Calculations on Ca2Cd2AsS2Cl [Imm2] with PBEsol yield a computed electronic band gap of 0.45 eV. With MGGAC, we obtain for AsAlNP [P2221] a computed electronic band gap of 0.00 eV. Calculations on BiAsO4 [I41/a] with GW (G₀W₀@HSE06) yield a computed electronic band gap of 5.13 eV. Calculations on Sn4ZrS9Te [P3m1] with HSE03 yield a computed electronic band gap of 0.00 eV. Calculations on Mg2CdZnSe4 [P-42m] (on the lattice of Mg2CdZnS4) with PBEsol yield a computed electronic band gap of 2.10 eV. With PBEsol, we obtain for Hf3NbC2N2 [Pmm2] a computed electronic band gap of 0.00 eV. With r2SCAN, we obtain for Ag2InSnSb2 [R3m] (-2.25% uniaxial strain along [0001]) a computed electronic band gap of 0.00 eV. With B3LYP, we obtain for BaSi6N8O [Imm2] a computed electronic band gap of 6.09 eV. Calculations on NiAgCu3 [Imm2] (+3% biaxial strain in the (001) plane) with HSE06 yield a computed electronic band gap of 0.00 eV. With HSE06, we obtain for ordered Zr0.5Ti0.5TaSi [Cm] a computed electronic band gap of 0.00 eV. Calculations on RbZn2BO3Cl2 [R32] (at 6 GPa) with HSE06 yield a computed electronic band gap of 5.64 eV. Experiment gives RbZn2BO3Cl2 (R32) at ambient pressure an optical gap of 6.26 eV (UV absorption). With PBEsol+DMFT, we obtain for 3R-cuprous aluminate (+1% biaxial strain in the (10-10) plane) a computed electronic band gap of 3.92 eV. Calculations on ordered Mg0.2Cd0.8Se [R3m] with r2SCAN yield a computed electronic band gap of 1.29 eV. Calculations on PbSnS2 [R3m] with r2SCAN yield a computed electronic band gap of 0.76 eV. Measurements on PbSnS2 (Pnma) find an optical gap of 1.05 eV. With HSE06, we obtain for Hf2N2Se [Immm] a computed electronic band gap of 2.95 eV. With MS2, we obtain for Rb2SBr6 [Fm-3m] a computed electronic band gap of 1.87 eV.